{"formula": "wurtzite indium(III) antimonide", "xc": "RPBE", "remark": "doubtful", "modulus of rigidity (Hill average) [GPa]": 17.80, "VRH-averaged elastic modulus E [GPa]": 45.17, "elastic tensor component C11 [GPa]": 58.08, "elastic tensor component C12 [GPa]": 23.90, "elastic tensor component C13 [GPa]": 15.05, "elastic tensor component C33 [GPa]": 68.81, "lab value": "InSb (zincblende, F-43m): shear modulus = 24.2 GPa (isotropic polycrystal average), Young's modulus = 61.9 GPa (isotropic polycrystal average)"}
{"formula": "cubic perovskite cesium manganese trifluoride", "xc": "DFT (r2SCAN)", "remark": "not the ground state", "modulus of rigidity (Hill average) [GPa]": 34.43, "VRH-averaged elastic modulus E [GPa]": 89.07, "elastic tensor component C11 [GPa]": 114.9, "elastic tensor component C12 [GPa]": 50.48, "elastic tensor component C44 [GPa]": 35.98, "largest atomic spin magnetic moment [μ_B]": 4.632, "lab value": "ordered moment = 4.77 μB (for Mn, 10 K, neutron powder diffraction)"}
{"formula": "Mg2PtLi", "sg": "P6_3/mmc", "xc": "PET-OMAD-S (machine-learned potential)", "modulus of rigidity (Hill average) [GPa]": 24.85, "VRH-averaged elastic modulus E [GPa]": 66.01, "elastic tensor component C11 [GPa]": 92.05, "elastic tensor component C12 [GPa]": 51.58, "elastic tensor component C13 [GPa]": 40.27, "elastic tensor component C33 [GPa]": 131.2}
{"formula": "NbVCSi", "sg": "R3m", "xc": "MACE-MPA-0 (machine-learned potential)", "modulus of rigidity (Hill average) [GPa]": 65.67, "VRH-averaged elastic modulus E [GPa]": 175.2, "elastic tensor component C11 [GPa]": 262.8, "elastic tensor component C12 [GPa]": 119.0, "elastic tensor component C13 [GPa]": 135.6, "elastic tensor component C33 [GPa]": 275.4}
{"formula": "Pb3Si5", "sg": "Pmm2", "xc": "PET-OMat-S (machine-learned potential)", "modulus of rigidity (Hill average) [GPa]": 10.86, "VRH-averaged elastic modulus E [GPa]": 30.35, "Voigt-Reuss-Hill Poisson ratio ν_VRH": 0.397, "longitudinal wave speed c_L in a polycrystal [km/s]": 3.329, "transverse sound velocity v_t of the polycrystalline aggregate [km/s]": 1.375, "Debye temperature Θ_D from the average sound velocity [K]": 153.4}
{"formula": "Fe2MnPd2Ni3", "sg": "Pmm2", "xc": "PET-OMat-S (machine-learned potential)", "remark": "not the ground state", "modulus of rigidity (Hill average) [GPa]": 67.18, "VRH-averaged elastic modulus E [GPa]": 176.7}
{"formula": "ordered Sn0.5Ge0.2Si0.3", "sg": "R3m", "xc": "PET-MAD-S 1.6 (machine-learned potential)", "modulus of rigidity (Hill average) [GPa]": 27.21, "VRH-averaged elastic modulus E [GPa]": 69.76, "elastic tensor component C11 [GPa]": 91.77, "elastic tensor component C12 [GPa]": 34.72, "elastic tensor component C13 [GPa]": 30.64, "elastic tensor component C33 [GPa]": 104.2}
{"formula": "mercury dichloride (HgCl2)", "sg": "I-42d", "xc": "DFT-PBE", "remark": "doubtful: it relaxed to a cell whose proportions differ from the given one's by over 8%", "modulus of rigidity (Hill average) [GPa]": 1.30, "VRH-averaged elastic modulus E [GPa]": 3.41, "elastic tensor component C11 [GPa]": 4.18, "elastic tensor component C12 [GPa]": 1.44, "elastic tensor component C13 [GPa]": 4.43, "elastic tensor component C33 [GPa]": 8.62}
{"formula": "Cd2HgSeTe2", "sg": "P3m1", "xc": "Stillinger-Weber (force field)", "modulus of rigidity (Hill average) [GPa]": 20.31, "VRH-averaged elastic modulus E [GPa]": 53.08, "elastic tensor component C11 [GPa]": 75.09, "elastic tensor component C12 [GPa]": 32.01, "elastic tensor component C13 [GPa]": 29.86, "elastic tensor component C33 [GPa]": 78.25}
{"formula": "BaRbFe4As4", "sg": "Cmmm", "xc": "SevenNet-l3i5 (machine-learned potential)", "modulus of rigidity (Hill average) [GPa]": 28.31, "VRH-averaged elastic modulus E [GPa]": 73.47}
{"formula": "LiMg2Co3O8", "sg": "R3m", "xc": "SevenNet-0 (machine-learned potential)", "modulus of rigidity (Hill average) [GPa]": 36.84, "VRH-averaged elastic modulus E [GPa]": 97.53, "elastic tensor component C11 [GPa]": 154.0, "elastic tensor component C12 [GPa]": 74.91, "elastic tensor component C13 [GPa]": 53.47, "elastic tensor component C33 [GPa]": 158.8}
{"formula": "ordered Hg0.2Zn0.8S0.8Se0.2", "sg": "R3m", "xc": "Stillinger-Weber (force field)", "modulus of rigidity (Hill average) [GPa]": 28.45, "VRH-averaged elastic modulus E [GPa]": 76.55, "elastic tensor component C11 [GPa]": 120.7, "elastic tensor component C12 [GPa]": 62.16, "elastic tensor component C13 [GPa]": 61.03, "elastic tensor component C33 [GPa]": 132.7}
{"formula": "Hf2NbCN2", "sg": "Imm2", "xc": "PET-OMAD-S (machine-learned potential)", "modulus of rigidity (Hill average) [GPa]": 159.1, "VRH-averaged elastic modulus E [GPa]": 397.0, "Voigt-Reuss-Hill Poisson ratio ν_VRH": 0.248, "longitudinal wave speed c_L in a polycrystal [km/s]": 6.300, "transverse sound velocity v_t of the polycrystalline aggregate [km/s]": 3.648, "Debye temperature Θ_D from the average sound velocity [K]": 536.5}
{"formula": "zinc-blende HgSe", "sg": "F-43m", "xc": "PET-OMat-S (machine-learned potential)", "modulus of rigidity (Hill average) [GPa]": 14.80, "VRH-averaged elastic modulus E [GPa]": 39.45, "elastic tensor component C11 [GPa]": 50.13, "elastic tensor component C12 [GPa]": 34.06, "elastic tensor component C44 [GPa]": 22.25, "lab value": "shear modulus = 14.8 GPa (isotropic average of measured elastic constants), C11 = 69 GPa (0 K, 10 MHz ultrasonic pulse-echo), C12 = 46.4 GPa (ultrasonic), C44 = 22.7 GPa (zinc blende, 292 K, ultrasound)"}
{"formula": "hexagonal-diamond Ge", "sg": "P63/mmc", "xc": "Tersoff (force field)", "modulus of rigidity (Hill average) [GPa]": 58.08, "VRH-averaged elastic modulus E [GPa]": 138.8, "elastic tensor component C11 [GPa]": 156.7, "elastic tensor component C12 [GPa]": 39.39, "elastic tensor component C13 [GPa]": 31.25, "elastic tensor component C33 [GPa]": 164.9, "lab value": "Ge (Fd-3m): shear modulus = 54.5 GPa (isotropic aggregate from single-crystal data), Young's modulus = 130 GPa"}
{"formula": "wurtzite Si0.5Ge0.5", "xc": "PET-OMat-S (machine-learned potential)", "modulus of rigidity (Hill average) [GPa]": 51.93, "VRH-averaged elastic modulus E [GPa]": 125.4, "energy relative to the P3m1 phase [meV per atom]": 6.34}
{"formula": "wurtzite InN", "sg": "P63mc", "xc": "DFT-PBE", "remark": "doubtful", "modulus of rigidity (Hill average) [GPa]": 51.61, "VRH-averaged elastic modulus E [GPa]": 135.7, "elastic tensor component C11 [GPa]": 197.4, "elastic tensor component C12 [GPa]": 94.81, "elastic tensor component C13 [GPa]": 76.33, "elastic tensor component C33 [GPa]": 206.4, "lab value": "C12 = 104 GPa (298 K); InN (P63mc): C11 = 225 GPa (film, grazing-incidence inelastic x-ray scattering), C13 = 108 GPa (film, grazing-incidence inelastic x-ray scattering), C33 = 265 GPa (film, grazing-incidence inelastic x-ray scattering)"}
{"formula": "cubic rubidium cadmium trichloride", "sg": "Pm-3m", "case": "at the lattice parameters of CsCdCl3", "xc": "DFT-PBE", "modulus of rigidity (Hill average) [GPa]": 12.38, "VRH-averaged elastic modulus E [GPa]": 32.22, "elastic tensor component C11 [GPa]": 47.85, "elastic tensor component C12 [GPa]": 16.71, "elastic tensor component C44 [GPa]": 10.61}
{"formula": "LaYAl2O6", "sg": "Imm2", "xc": "DFT-PBE", "modulus of rigidity (Hill average) [GPa]": 101.0, "VRH-averaged elastic modulus E [GPa]": 255.9, "Voigt-Reuss-Hill Poisson ratio ν_VRH": 0.266, "longitudinal wave speed c_L in a polycrystal [km/s]": 7.395, "transverse sound velocity v_t of the polycrystalline aggregate [km/s]": 4.174}
{"formula": "ordered W0.5Mo0.5O2", "sg": "P-6m2", "xc": "PET-MAD-S 1.6+D3(BJ) (machine-learned potential)", "modulus of rigidity (Hill average) [GPa]": 61.96, "VRH-averaged elastic modulus E [GPa]": 151.4, "elastic tensor component C11 [GPa]": 485.2, "elastic tensor component C12 [GPa]": 126.4, "elastic tensor component C13 [GPa]": 2.74, "elastic tensor component C33 [GPa]": 44.73}
{"formula": "GeSi5", "sg": "P3m1", "xc": "DFT-PBE", "modulus of rigidity (Hill average) [GPa]": 61.27, "VRH-averaged elastic modulus E [GPa]": 147.9, "elastic tensor component C11 [GPa]": 173.3, "elastic tensor component C12 [GPa]": 44.29, "elastic tensor component C13 [GPa]": 35.11}
{"formula": "WSO6", "sg": "P4/mmm", "xc": "MACE-MPA-0 (machine-learned potential)", "modulus of rigidity (Hill average) [GPa]": 127.2, "VRH-averaged elastic modulus E [GPa]": 313.4, "elastic tensor component C11 [GPa]": 524.3, "elastic tensor component C12 [GPa]": 17.24, "elastic tensor component C13 [GPa]": 27.03, "elastic tensor component C33 [GPa]": 563.1}
{"formula": "magnesium metatitanate (MgTiO3)", "sg": "R-3c", "xc": "SevenNet-0 (machine-learned potential)", "modulus of rigidity (Hill average) [GPa]": 87.71, "VRH-averaged elastic modulus E [GPa]": 228.1, "elastic tensor component C11 [GPa]": 354.3, "elastic tensor component C12 [GPa]": 176.0, "elastic tensor component C13 [GPa]": 112.8, "elastic tensor component C33 [GPa]": 249.4}
{"formula": "HgZn3S2Se2", "sg": "P3m1", "xc": "Stillinger-Weber (force field)", "modulus of rigidity (Hill average) [GPa]": 27.91, "VRH-averaged elastic modulus E [GPa]": 74.44, "elastic tensor component C11 [GPa]": 113.6, "elastic tensor component C12 [GPa]": 55.28, "elastic tensor component C13 [GPa]": 53.37, "elastic tensor component C33 [GPa]": 120.0}
{"formula": "InB5P6", "sg": "Cm", "xc": "PET-OMat-S (machine-learned potential)", "modulus of rigidity (Hill average) [GPa]": 85.44, "VRH-averaged elastic modulus E [GPa]": 207.7, "Voigt-Reuss-Hill Poisson ratio ν_VRH": 0.216, "Vickers hardness (empirical model) [GPa]": 12.90, "longitudinal wave speed c_L in a polycrystal [km/s]": 8.137, "transverse sound velocity v_t of the polycrystalline aggregate [km/s]": 4.900}
{"formula": "Mg2AsCl", "sg": "R3m", "xc": "PET-OMat-S+D3(BJ) (machine-learned potential)", "modulus of rigidity (Hill average) [GPa]": 8.92, "VRH-averaged elastic modulus E [GPa]": 24.33, "elastic tensor component C11 [GPa]": 73.32, "elastic tensor component C12 [GPa]": 43.69, "elastic tensor component C13 [GPa]": 16.49, "elastic tensor component C33 [GPa]": 25.03}
{"formula": "VNbC2", "sg": "P-6", "xc": "PET-OMat-S (machine-learned potential)", "modulus of rigidity (Hill average) [GPa]": 94.93, "VRH-averaged elastic modulus E [GPa]": 250.9, "elastic tensor component C11 [GPa]": 319.5, "elastic tensor component C12 [GPa]": 197.6, "elastic tensor component C13 [GPa]": 140.9, "elastic tensor component C33 [GPa]": 533.5}
{"formula": "BaPdO2", "sg": "P4/mmm", "xc": "DFT-PBE", "modulus of rigidity (Hill average) [GPa]": 52.11, "VRH-averaged elastic modulus E [GPa]": 132.3, "maximum zone-centre phonon frequency ω_max of the modelled cell [1/cm]": 510.6, "Voigt-Reuss-Hill Poisson ratio ν_VRH": 0.270, "longitudinal wave speed c_L in a polycrystal [km/s]": 4.880, "transverse sound velocity v_t of the polycrystalline aggregate [km/s]": 2.740}
{"formula": "InGa4AlP6", "sg": "Cm", "xc": "GFN1-xTB (tight binding)", "modulus of rigidity (Hill average) [GPa]": 36.83, "VRH-averaged elastic modulus E [GPa]": 94.23}
{"formula": "TaNbN2", "sg": "P3m1", "xc": "PET-MAD-S 1.6 (machine-learned potential)", "modulus of rigidity (Hill average) [GPa]": 62.36, "VRH-averaged elastic modulus E [GPa]": 172.1, "elastic tensor component C11 [GPa]": 288.3, "elastic tensor component C12 [GPa]": 194.2, "elastic tensor component C13 [GPa]": 163.8, "elastic tensor component C33 [GPa]": 618.8}
{"formula": "Ga3NAs2", "sg": "P3m1", "xc": "PET-OMat-S (machine-learned potential)", "modulus of rigidity (Hill average) [GPa]": 35.57, "VRH-averaged elastic modulus E [GPa]": 91.63, "elastic tensor component C11 [GPa]": 113.2, "elastic tensor component C12 [GPa]": 53.87, "elastic tensor component C13 [GPa]": 38.70, "elastic tensor component C33 [GPa]": 162.0}
{"formula": "ordered Hg0.5Zn0.5Se", "sg": "P6_3mc", "xc": "SevenNet-l3i5+D3(BJ) (machine-learned potential)", "modulus of rigidity (Hill average) [GPa]": 14.50, "VRH-averaged elastic modulus E [GPa]": 39.84, "elastic tensor component C11 [GPa]": 68.12, "elastic tensor component C12 [GPa]": 44.06, "elastic tensor component C13 [GPa]": 38.25, "elastic tensor component C33 [GPa]": 99.20}